First-principles data

Q: What does DFT (r2SCAN) give for ordered Os₂Ge₀.₅Si₂.₅ (No. 18)?
A: The energy of formation is -0.36 eV per atom.

Q: What does DFT (r2SCAN) give for La₂WO₆ (No. 68)?
A: The hole self-trapping energy is 0.53 eV and the depth of the self-trapped hole's level is 1.56 eV.

Q: What does DFT (r2SCAN) give for Mn₉Pd₁₀Ge₈ (No. 146)?
A: The net moment is 1.31 μB per atom.

Q: What does DFT (r2SCAN) give for Tl2TeO3 (Pban)?
A: The energy of formation is -1.01 eV per atom.

Q: What does r2SCAN+rVV10 give for CsAgTeSe2 (C2/m)?
A: The shear modulus is 10 GPa and the Young's modulus is 26 GPa.

Task: estimate the rev-vdW-DF2 result for Ga8SbBr8Cl7 (P2).
Answer: density 3.61 g/cm³

Q: What does SCAN give for Ba4Ru6O19 (I23)?
A: The volume is 14.3 Å³ per atom.

Q: What does DFT (r2SCAN) give for Ti2Ni-type Hf₂Co?
A: The volume is 17.8 Å³ per atom.

Task: estimate the DFT (r2SCAN) result for Hf₅Hg₂B₈ (No. 164).
Answer: net moment 0.00 μB per atom

Task: estimate the r2SCAN+rVV10 result for ordered In₀.₉₃₇₅Ga₀.₀₆₂₅N (No. 217).
Answer: energy of formation -0.16 eV per atom

Q: What does DFT (r2SCAN) give for Fe5B2As (I4/mcm)?
A: The volume is 10.3 Å³ per atom.

Q: What does hybrid DFT (HSE06) give for GaAl3O6 (Pmma)?
A: The calculated least direct gap is 5.13 eV, the density is 4.26 g/cm³ and the energy above competing phases is 35 meV/atom.
In experiments on GaAl3O6 (alloy, R-3c), the band gap is 7.88 eV (film, XPS energy-loss onset).